When tetragonal EuIr2Si2 (space group I4/mmm) is calculated with DFT (PBEsol), the longitudinal speed of sound is 5.03 km/s, the transverse speed of sound is 3.00 km/s and the Debye temperature is 385 K. When EuIr2Si2 (I4/mmm) is measured, the Debye temperature is 270 K (single crystal, calorimetric, low-temperature specific heat). We ran RPBE on orthorhombic SrSn2Se4 (space group Fdd2) (remark: it relaxed far from the starting structure) and found that its lattice constant a is 22.328 Å, its lattice constant b is 21.982 Å and its lattice constant c is 15.965 Å. Measurements on it find a = 21.892, b = 21.893, c = 13.547 Å (293 K, diffraction, on the paper's own axes). We ran revPBE+D3 on orthorhombic CeSi (space group Pnma) and found that its lattice constant a is 8.061 Å, its lattice constant b is 3.798 Å and its lattice constant c is 5.738 Å. As measured, CeSi (Pnma) has a = 8.301, b = 3.966, c = 5.965 Å (295 K, neutron powder diffraction, on the paper's own axes). When RhAs3 (space group Im-3) is calculated with BEEF-vdW, the isotropic shear modulus is 68.8 GPa, the isotropic Young's modulus is 169 GPa, the isotropic Poisson's ratio is 0.231, the elastic constant C11 is 202 GPa, the elastic constant C12 is 56.4 GPa and the elastic constant C13 is 56.4 GPa.